DFT results

Within r2SCAN, GaMgYb (No. 62) is found to have an E_form of -0.44 eV per atom. Within r2SCAN+rVV10, Bi3Se4 (R-3m) is found to have an E_form of -0.34 eV per atom. In the lab, it shows a formation enthalpy of -204.5 kJ/mol (powder, 298 K, EMF of concentration cells).